BEEF-vdW run on NaBaP3O9 (P212121) finished: mean atomic volume = 14.8 Å³/atom [experiment: volume = 14.02 Å³/atom (diffraction)]
r2SCAN meta-GGA run on alpha-pentatantalum trisilicide finished: mean atomic volume = 15.8 Å³/atom [experiment: volume = 15.44 Å³/atom (diffraction)]
SCAN run on tetragonal thallium indium telluride finished: mean atomic volume = 33.5 Å³/atom [experiment: volume = 32.38 Å³/atom (diffraction)]
MS2 run on Zn3In2S6 (P3m1) finished: mean atomic volume = 21.4 Å³/atom [experiment: volume = 22.29 Å³/atom (diffraction)]
vdW-DF3-opt2 run on alpha-BaZn2As2 (Pnma) finished: mean atomic volume = 23.0 Å³/atom [experiment: volume = 23.19 Å³/atom (diffraction)]
RPBE run on YGG (Y3Ga5O12) (No. 230) finished: mean atomic volume = 12.3 Å³/atom [experiment: volume = 11.55 Å³/atom (diffraction)]
HSE06+D3 run on Li2WO3(TeO3) (P21/c) finished: mean atomic volume = 11.6 Å³/atom [experiment: volume = 12.21 Å³/atom (293 K, diffraction)]
r2SCAN+D3 run on CrB-type YSi (Cmcm) finished: mean atomic volume = 21.4 Å³/atom
DFT (PBEsol) run on rubidium metaborate (RbBO2) (No. 167) finished: mean atomic volume = 16.0 Å³/atom [experiment: volume = 16.12 Å³/atom (293 K, diffraction)]
vdW-DF2 run on red lead (Pb3O4) finished: mean atomic volume = 21.0 Å³/atom [experiment: volume = 18.20 Å³/atom (293 K, diffraction)]
r2SCAN+rVV10 run on BaCuB2O5 (C2) finished: mean atomic volume = 12.9 Å³/atom [experiment: volume = 13.04 Å³/atom (diffraction)]
DFT (PBEsol) run on orthorhombic caesium lead bromide (No. 62) finished: mean atomic volume = 39.0 Å³/atom [experiment: volume = 39.66 Å³/atom (293 K, diffraction)]
PBE0 run on TiBe12 (I4/mmm) finished: mean atomic volume = 8.5 Å³/atom
RPBE run on Cs1 In1 Te2 (No. 15) finished: mean atomic volume = 49.5 Å³/atom [experiment: volume = 42.56 Å³/atom (293 K, diffraction)]
DFT (PBE) run on rock-salt terbium(III) nitride finished: mean atomic volume = 15.1 Å³/atom [experiment: volume = 15.01 Å³/atom (diffraction)]
r2SCAN meta-GGA run on Ag1 Au1 Te4 (No. 13) finished: mean atomic volume = 29.5 Å³/atom [experiment: volume = 27.76 Å³/atom (diffraction)]
DFT (PBE) run on Heusler Ru2MnSi (Fm-3m) finished: mean atomic volume = 12.9 Å³/atom
OFR2 run on tetragonal sodium tetrathiophosphate (No. 114) finished: mean atomic volume = 20.6 Å³/atom [experiment: volume = 21.44 Å³/atom (300 K, diffraction)]
DFT (PBEsol) run on B2 LuIr finished: mean atomic volume = 18.2 Å³/atom [experiment: volume = 18.46 Å³/atom (diffraction)]
DFT (PBEsol) run on pyromorphite (lead chloride phosphate) finished: mean atomic volume = 15.0 Å³/atom [experiment: volume = 15.14 Å³/atom (diffraction)]
BEEF-vdW run on Ba3 Ho2 P4 S16 (No. 60) finished: mean atomic volume = 26.1 Å³/atom [experiment: volume = 24.58 Å³/atom (293 K, diffraction)]
r2SCAN0 run on Ca1 Cu1 O7 P2 (No. 14) finished: mean atomic volume = 11.7 Å³/atom [experiment: volume = 11.77 Å³/atom (diffraction)]
revPBE+D3 run on O21 Se6 Sr4 V2 (No. 43) finished: mean atomic volume = 15.0 Å³/atom [experiment: volume = 14.90 Å³/atom (296 K, diffraction)]
r2SCAN meta-GGA run on zinc telluride (ZnTe) (No. 216) finished: mean atomic volume = 28.7 Å³/atom [experiment: volume = 28.08 Å³/atom (diffraction)]